First-principles data

## Co4NiCu5 intermetallic in P3m1
PBEsol results
lattice parameter along the a axis: 2.472 Å
c: 20.52 Å
ρ: 9.358 g/cm^3
mean NN distance: 2.445 Å

## Fe5Co2Ni in R3m, +1.2% biaxial strain in the (0001) plane
r2SCAN results
lattice parameter along the a axis: 4.061 Å
c: 19.59 Å
ρ: 8.115 g/cm^3
mean NN distance: 2.425 Å
d_min(Ni–first shell): 2.450 Å
maximum first-shell bond length around nickel: 2.490 Å

## C7H3F2N in P2_1/m, at p = 1 GPa
r²SCAN+D3(BJ) results
lattice parameter along the a axis: 3.566 Å
lattice parameter b: 7.370 Å
c: 10.41 Å
ρ: 1.690 g/cm^3
mean NN distance: 1.196 Å
d_min(N–first shell): 1.156 Å

## Ba5SSe4 in Immm
HSE06 results
lattice parameter along the a axis: 4.654 Å
lattice parameter b: 6.589 Å
c: 23.29 Å
ρ: 4.811 g/cm^3
mean NN distance: 3.273 Å

## strontium hafnium rhodium oxide (Sr2HfRhO6) in Fm-3m, at p = 10 GPa
r2SCAN results
lattice parameter along the a axis: 7.882 Å
ρ: 7.496 g/cm^3
mean NN distance: 2.114 Å
⟨dNN⟩ (Rh site, 6-fold coordination): 1.938 Å

## Al5PSb4 in I-4
HSE06 results
lattice parameter along the a axis: 9.516 Å
c: 6.024 Å
ρ: 3.975 g/cm^3
mean NN distance: 2.528 Å
d_min(P–first shell): 2.402 Å
maximum first-shell bond length around phosphorus: 2.402 Å

## chromium nickel telluride (Cr5NiTe8) in P2/m, (001) plane strained biaxially by -1%
PBEsol results
lattice parameter along the a axis: 6.677 Å
lattice parameter b: 3.853 Å
c: 11.86 Å
ρ: 7.291 g/cm^3
mean NN distance: 2.656 Å
d_min(Ni–first shell): 2.634 Å

## Ta8Nb3 intermetallic in C2/m, at p = 4.5 GPa
r2SCAN results
lattice parameter along the a axis: 15.43 Å
lattice parameter b: 4.627 Å
c: 5.448 Å
ρ: 14.74 g/cm^3
mean NN distance: 2.817 Å
d_min(Nb–first shell): 2.802 Å

## Ga4NP3 in P3m1, at p = 12 GPa
r2SCAN results
lattice parameter along the a axis: 3.567 Å
c: 11.82 Å
ρ: 4.921 g/cm^3
mean NN distance: 2.140 Å
d_min(Ga–first shell): 1.923 Å
maximum first-shell bond length around gallium: 2.284 Å

## tantalum selenide (TaSe5) in Cmcm
r²SCAN+D3(BJ) results
lattice parameter along the a axis: 3.517 Å
lattice parameter b: 13.45 Å
c: 12.54 Å
ρ: 6.446 g/cm^3
mean NN distance: 2.521 Å
d_min(Se–first shell): 2.332 Å

## rocksalt yttrium monoselenide in Fm-3m, at p = 1.5 GPa
r2SCAN results
lattice parameter along the a axis: 5.727 Å
ρ: 5.937 g/cm^3
mean NN distance: 2.863 Å
d_min(Se–first shell): 2.863 Å
maximum first-shell bond length around selenium: 2.863 Å
ΔV/V0: -1.694 %
experiment: YSe (Fm-3m) at ambient pressure: a = 5.701 Å (powder X-ray diffraction)

## silicon carbide in P2_1/m, at p = 2.5 GPa
r2SCAN results
lattice parameter along the a axis: 4.340 Å
lattice parameter b: 2.915 Å
c: 6.599 Å
ρ: 3.190 g/cm^3
mean NN distance: 1.725 Å
experiment: SiC (α (6H), P63mc) at ambient pressure: density 3.2 g/cm³

## Co2Ir2NiAg intermetallic in Amm2, parallel magnetic moments
PBEsol results
lattice parameter along the a axis: 3.571 Å
lattice parameter b: 3.767 Å
c: 11.30 Å
ρ: 14.61 g/cm^3
mean NN distance: 2.553 Å

## C8H6I4 in P-1, at p = 4.5 GPa
r²SCAN+D3(BJ) results
lattice parameter along the a axis: 4.037 Å
lattice parameter b: 7.328 Å
c: 8.811 Å
ρ: 4.101 g/cm^3
mean NN distance: 1.383 Å
d_min(H–first shell): 1.080 Å

## strontium calcium tungsten nitride (SrCa2WN4) in Pmn2_1
HSE06 results
lattice parameter along the a axis: 7.761 Å
lattice parameter b: 6.484 Å
c: 5.598 Å
ρ: 4.806 g/cm^3
mean NN distance: 2.044 Å

## CoPt6Sn in P4/mmm, -1% biaxial strain in the (001) plane
PBEsol results
lattice parameter along the a axis: 3.878 Å
c: 7.983 Å
ρ: 18.64 g/cm^3
mean NN distance: 2.715 Å
d_min(Co–first shell): 2.706 Å
maximum first-shell bond length around cobalt: 2.742 Å

## γ′-tetracobalt nitride
r2SCAN results
lattice parameter along the a axis: 3.708 Å
ρ: 8.131 g/cm^3
mean NN distance: 2.008 Å
experiment: a = 3.738 Å

## Si3NbO8 in Cmmm
PBEsol results
remark: doubtful
lattice parameter along the a axis: 7.896 Å

## Na3CrH6 in C2/m
HSE06 results
lattice parameter along the a axis: 9.334 Å
lattice parameter b: 5.415 Å
c: 5.426 Å
ρ: 1.866 g/cm^3
mean NN distance: 1.887 Å
β (conventional cell): 124.5 degrees

## MgBeZn4Se6 in P3m1
r2SCAN results
lattice parameter along the a axis: 3.980 Å
c: 19.59 Å
ρ: 4.750 g/cm^3
mean NN distance: 2.408 Å

## GeSiO4 in P-421m, +1.6% biaxial strain in the (001) plane
r2SCAN results
lattice parameter along the a axis: 4.364 Å
c: 5.514 Å
ρ: 5.209 g/cm^3
mean NN distance: 1.787 Å
d_min(O–first shell): 1.771 Å
maximum first-shell bond length around oxygen: 1.924 Å

## Ca2HfNb3Ir4 in C222, at 2 GPa
r2SCAN results
lattice parameter along the a axis: 6.289 Å
lattice parameter b: 10.44 Å
c: 6.290 Å
ρ: 10.51 g/cm^3
mean NN distance: 2.724 Å
d_min(Hf–first shell): 2.637 Å

## Fe3Co4Ni5 intermetallic in Pmm2, (001) plane strained biaxially by +1%
PBEsol results
lattice parameter along the a axis: 3.519 Å
lattice parameter b: 3.520 Å
c: 10.31 Å
ρ: 9.058 g/cm^3
mean NN distance: 2.448 Å
d_min(Fe–first shell): 2.439 Å

## calcium gold zinc antimonide (Ca3Au2Zn2Sb4) in P-3m1
r2SCAN results
lattice parameter along the a axis: 4.588 Å
c: 15.57 Å
ρ: 6.623 g/cm^3
mean NN distance: 2.857 Å